- Hf4ZrN5 (space group Immm), +0.5% biaxial strain in the (001) plane: DFT-r2SCAN theoretical bandgap energy 0.00 eV
- TaSnSe4 (space group P2/m), +1.5% strain applied along the [001] axis: DFT-r2SCAN theoretical bandgap energy 0.00 eV
- coesite (SiO2), (001)-plane biaxial strain: +1.5%: r2SCAN+D3(BJ) theoretical bandgap energy 6.37 eV; vs measured: unstrained SiO2 (hexagonal, P3121): band gap 8.9 eV (direct)
- Sr2TiSnO6 (space group I4/m): DFT-PBE theoretical bandgap energy 3.02 eV
- InAl2N2As (space group I-4m2): DFT (LDA) theoretical bandgap energy 0.00 eV
- MgTi2O4 (space group Fd-3m), under 10 GPa: GFN1-xTB (tight binding) theoretical bandgap energy 0.00 eV
- Y2TaNbO8 (space group P2), under 8 GPa: DFT (LDA) theoretical bandgap energy 3.47 eV
- Al2SeS (space group P-6m2), (0001)-plane biaxial strain: -2.25%: PBE+D3(BJ) theoretical bandgap energy 1.35 eV
- LiHfZr2 (space group Pmm2), uniaxial [001] strain of +1.5%, laterally clamped: PW91 theoretical bandgap energy 0.00 eV
- LiNbO3 (space group P2_1/c), +2% strain applied along the [010] axis: DFT-PBEsol theoretical bandgap energy 3.35 eV; vs measured: unstrained LiNbO3 (R3c): optical gap 3.78 eV (single crystal, indirect, non-reduced crystal, optical absorption)
- SnPtS3Se (space group P3m1): DFT-HSE06 (remark: doubtful: the step to a band edge, which was taken from another method's bands, may not hold here) theoretical bandgap energy 1.15 eV
- GaP: DFT-HSE06 theoretical bandgap energy 2.26 eV; vs measured: band gap 2.25 eV (zincblende, 300 K)
- AlN, uniaxial [0001] strain of +1.6%, laterally clamped: GW (G0W0@PBE) theoretical bandgap energy 5.44 eV; vs measured: unstrained AlN (wurtzite, P63mc): band gap 6.2 eV (298 K)
- ZnNi2O4 (space group Imma), -0.75% strain applied along the [100] axis: DFT-PBE theoretical bandgap energy 0.00 eV
- GeSi11 (space group Pmm2): PBE0@PBE theoretical bandgap energy 1.76 eV
- AlTaO4 (space group P1): DFT-HSE06 theoretical bandgap energy 5.18 eV
- hexagonal BN, +0.5% strain applied along the [1-100] axis: GW (G0W0@LDA) theoretical bandgap energy 4.90 eV; vs measured: unstrained BN (hexagonal, P63/mmc): band gap 6.4 eV (approximate)
- β-Sn, +2% (001) biaxial strain, out-of-plane dimension fixed: revTPSS theoretical bandgap energy 0.00 eV; vs measured: unstrained Sn (I41/amd): band gap 0 eV (a metal, no gap)
- wurtzite ZnS (space group P63mc): DFT-PBE theoretical bandgap energy 2.06 eV; vs measured: band gap 3.91 eV (2H, 2 K, gap at Gamma)
- Sb2STe2 (space group R3m), +2.25% biaxial strain in the (0001) plane: PBE+D3 theoretical bandgap energy 0.28 eV
- GdScO3 (space group P3m1): DFT-PBEsol theoretical bandgap energy 3.20 eV
- Pb2SnTiO6 (space group P4/mmm): DFT (LDA) theoretical bandgap energy 1.73 eV
- zinc-blende InP (space group F-43m), +3.6% shear strain between [110] and [001]: HSE03 theoretical bandgap energy 1.17 eV; vs measured: unstrained InP (cubic (-43m), F-43m): band gap 1.35 eV
- NaLiAl2O4 (space group C2/m), applied [001]–[010] shear of +2.4%: DFT-PBEsol theoretical bandgap energy 5.54 eV
- wurtzite ZnO (space group P63mc): GLLB-SC theoretical bandgap energy 2.24 eV; vs measured: band gap 3.4 eV
- wurtzite-derived ZnSiN2, (001)-plane biaxial strain: +0.5%: PBE+D3(BJ)+U theoretical bandgap energy 4.02 eV
- Mg2ZnO3 (space group P-3m1), (0001)-plane biaxial strain: -1.2%: DFT-r2SCAN theoretical bandgap energy 3.87 eV
- FeCo2Ni4Au (space group Pmm2), (100)-plane biaxial strain: -1%: DFT-PBE theoretical bandgap energy 0.00 eV
- Ni3Ag2CuSn2 (space group Pmm2), (001)-plane biaxial strain: +2%: LAK theoretical bandgap energy 0.00 eV
- Ga2AlN3 (space group P6_3mc), (10-10)-plane biaxial strain: -1%: HSE06@PBE theoretical bandgap energy 3.93 eV; vs measured: Ga2AlN3 (alloy, P63mc): band gap 4.09 eV (film, photoluminescence peak)
- SnWO5 (space group Pmn2_1): PBE0@PBE theoretical bandgap energy 3.29 eV
- TaMo3S8 (space group P-6m2), +3% (0001) biaxial strain, out-of-plane dimension fixed: DFT-r2SCAN theoretical bandgap energy 0.00 eV